First-principles data

compound & symmetry & system & method & remark & computed lowest direct band-gap energy E_dir [eV] & observed \\
\hline
PbSO3 & P21/m & (010) surface, 8.1 Å film & PBE+rVV10L & - & 2.598 & - \\
trigonal PtRb2C2(11-20) surface & P-3m1 & 11.0 Å thick film & DFT-PBE & - & 0.866 & - \\
trigonal Al2GaAs3 & P3m1 & - & DFT-PBE & - & 1.180 & - \\
monoclinic VTaO5(010) surface & P21/m & 3.7 Å thick film & DFT-r2SCAN & - & 2.287 & - \\
Cs2PdPt2Se4 & Fmmm & (110) surface, 5.7 Å film & HSE06@PBE & doubtful: the cells may differ in a second way, such as a distortion that only some of them made, so their differences needn't come from the stated change & 1.052 & - \\
monoclinic PtSnS4 & C2/m & - & r2SCAN+D3(BJ) & - & 1.552 & - \\
rhombohedral LiAgCl2 & R-3m & - & DFT-r2SCAN & - & 3.573 & - \\
MgHgSeTe & P3m1 & - & HSEsol & - & 0.623 & - \\
hexagonal Mg2Cl3Br(11-20) surface & P-6m2 & 8.6 Å thick film & PBE+D3(BJ) & - & 3.183 & - \\
KNaF2 & R-3m & (11-20) surface, 5.2 Å film & HSE06@PBE & - & 6.519 & - \\
3R-MoSSe & R3m & nanosheet, number of layers: 2 & DFT (LDA) & - & 1.085 & - \\
monoclinic AgSc2NaO4(010) surface & C2/m & 6.4 Å thick film & DFT (LDA) & - & 2.710 & - \\
monoclinic GaBiO3(001) surface & C2/m & 13.8 Å thick film & DFT-PBE & - & 2.021 & - \\
rhombohedral SnPbSSe(11-20) surface & R3m & 4.2 Å thick film & HSEsol & - & 2.022 & - \\
w-BN & - & - & HSE06@PBE & - & 9.993 & BN (hexagonal (layered), P63/mmc): smallest direct gap = 6.42 eV (film, 300 K, photocurrent excitation spectroscopy) \\
ZrO2 & - & (010) film, about 8 Å thick & HSE06@PBE & - & 3.566 & - \\